{"formula": "WP2", "sg": "Cmc21", "case": "+1% biaxial strain in the (001) plane", "experiment": "unstrained WP2 (Cmc21): volume 14.64 Å³/atom (diffraction)", "xc": "r2SCAN+SOC", "cell volume per atom [Å³/atom]": 15.0}
{"formula": "tetragonal Ir4Pd", "sg": "#87", "xc": "HSE", "density of states within about 0.4 eV of the Fermi energy [states/eV per atom]": 0.828, "Γ-point frequency of the computational cell's topmost phonon branch [cm^-1]": 218.2}
{"formula": "tetragonal In2MgN4Sn", "sg": "#121", "xc": "PET-OMat-S (machine-learned potential)", "remark": "without LO-TO splitting", "highest-frequency Γ mode without LO–TO splitting [cm^-1]": 591}
{"formula": "NaCl-type BaO", "case": "uniaxial strain ε = +0.8% along [001]", "experiment": "unstrained BaO (Fm-3m): highest zone-centre phonon 146 cm⁻¹ (infrared TO mode)", "xc": "GGA-PBEsol", "remark": "without LO-TO splitting", "highest-frequency Γ mode without LO–TO splitting [cm^-1]": 88}
{"formula": "tetragonal Ac2CdO4", "sg": "#139", "xc": "HSE", "minimum optical phonon frequency ω_min at the Γ point (imaginary modes negative) [cm^-1]": -128.9}
{"formula": "tetragonal OsSc2Zn3", "sg": "#123", "xc": "GGA-PBEsol", "ΔEf [eV/atom]": -0.29}
{"formula": "Y2ScInN4", "sg": "P4/mmm", "xc": "GGA-PBEsol", "Voigt–Reuss–Hill shear modulus [GPa]": 121.4, "polycrystalline Young's modulus (Hill) [GPa]": 296.2, "C11 [GPa]": 330.5, "C12 [GPa]": 99.24, "C13 [GPa]": 96.06, "C33 [GPa]": 342.5}
{"formula": "L12 Al3Zr", "sg": "#221", "case": "P = 12 GPa", "xc": "GGA-PBEsol", "remark": "without LO-TO splitting", "highest-frequency Γ mode without LO–TO splitting [cm^-1]": 382}
{"formula": "cubic Co7Ir", "sg": "#225", "xc": "PET-OMat-S (machine-learned potential)", "vL (polycrystal) [km s⁻¹]": 5.207, "shear sound speed (polycrystalline) [km s⁻¹]": 2.957, "Debye temperature from elastic constants [K]": 434.0}
{"formula": "tetragonal AgCuGa2Se4", "sg": "#82", "xc": "r²SCAN", "calculated VBM–CBM gap [eV]": 0.56}
{"formula": "monoclinic AuNb3Ta", "sg": "#8", "xc": "GGA-PBEsol", "bulk elastic modulus [GPa]": 193}
{"formula": "tetragonal CaMgO2", "sg": "#129", "xc": "GGA-PBEsol", "minimum optical phonon frequency ω_min at the Γ point (imaginary modes negative) [cm^-1]": -119.7}
{"formula": "cubic AgBiCa", "sg": "#216", "xc": "GGA-PBEsol", "minimum optical phonon frequency ω_min at the Γ point (imaginary modes negative) [cm^-1]": 108.7}
{"formula": "tetragonal I4K2Se", "sg": "#139", "case": "under +2.25% shear between [001] and [110]", "xc": "WC", "calculated lowest direct bandgap [eV]": 1.457}
{"formula": "cubic MoNb3", "sg": "#225", "xc": "PET-MAD-S 1.6 (machine-learned potential)", "remark": "without LO-TO splitting", "highest-frequency Γ mode without LO–TO splitting [cm^-1]": 203}
{"formula": "Ta3Co5", "sg": "Cmmm", "xc": "SevenNet-0 (machine-learned potential)", "remark": "doubtful: it relaxed to a cell whose proportions differ from the given one's by over 8%", "ΔEf [eV/atom]": -0.20}
{"formula": "monoclinic BPd2", "sg": "#12", "experiment": "BPd2 (orthorhombic, Pnnm): density 9.93 g/cm³ (theoretical density from lattice)", "xc": "r²SCAN", "density ρ [g/cm^3]": 10.31, "mean nearest-neighbour distance [Å]": 2.110, "lattice parameter a [Å]": 8.951, "b [Å]": 3.032, "c-axis lattice parameter [Å]": 6.590, "β (conventional cell) [deg]": 126.3}
{"formula": "cubic CuFeHf2", "sg": "#225", "xc": "PET-OMat-S (machine-learned potential)", "ΔEf [eV/atom]": -0.21}
{"formula": "tetragonal PdSb3Zr2", "sg": "#115", "xc": "PET-MAD-S 1.6 (machine-learned potential)", "cell volume per atom [Å³/atom]": 22.6}
{"formula": "monoclinic Cd4SSe3", "sg": "#6", "case": "+1.6% biaxial strain parallel to (001), zero out-of-plane strain", "xc": "r²SCAN", "remark": "without LO-TO splitting", "highest-frequency Γ mode without LO–TO splitting [cm^-1]": 248}
{"formula": "tetragonal Ag4In2ScTi5", "sg": "#139", "xc": "SevenNet-0 (machine-learned potential)", "ΔEf [eV/atom]": -0.06}
{"formula": "rhombohedral F6FeLi", "sg": "#148", "case": "under +1.8% shear between [0001] and [11-20]", "xc": "HSE", "mean nearest-neighbour distance [Å]": 1.777, "shortest F–neighbor distance in the first coordination shell [Å]": 1.739, "longest F–X distance (X = first-shell neighbor) [Å]": 1.740}
{"formula": "BaSrAsI", "sg": "R3m", "xc": "HISS", "effective mass of electrons [m_e]": 0.43}
{"formula": "cubic Ag3Ga", "sg": "#221", "xc": "PET-MAD-S 1.6 (machine-learned potential)", "cell volume per atom [Å³/atom]": 17.0}